Q: What does r²SCAN give for CoGe (cobalt monogermanide) (Pnma)?
A: The largest atomic moment is 1.02 μB, the magnetisation is 0.00 T and the lead of parallel spins over the best other order is -54.6 meV per magnetic atom.

Task: estimate the HSEsol result for CsAg3S2 (P63/mmc).
Answer: computed least direct gap 2.36 eV, density 4.16 g/cm³ and energy above competing phases 37 meV/atom

Task: estimate the r²SCAN+D4 result for I2O5 (diiodine pentoxide) (Fdd2).
Answer: formation energy -0.25 eV/atom
In experiments on I2O5 (P21/c), the formation enthalpy is -158.1 kJ/mol.

Q: What does GGA-PBE give for CsAl(OH)4 (P4/n)?
A: The magnetic moment is 0.00 μB/atom.

Task: estimate the r²SCAN result for LuPd2Al (Pnma).
Answer: density 9.75 g/cm³, cohesive energy 4.96 eV/atom and states at Fermi level 0.562 per eV per atom

Q: What does GGA-PBE give for Na2BaTiSe4 (Fddd)?
A: The density is 3.85 g/cm³, the energy above competing phases is -3 meV/atom and the cohesive energy is 3.87 eV/atom.

Q: What does r²SCAN give for U2PS (R-3m)?
A: The volume is 22.5 Å³/atom.

Q: What does GGA-PBE give for Pb2AlF7 (Cc)?
A: The density is 6.06 g/cm³, the energy above competing phases is 20 meV/atom and the cohesive energy is 4.56 eV/atom.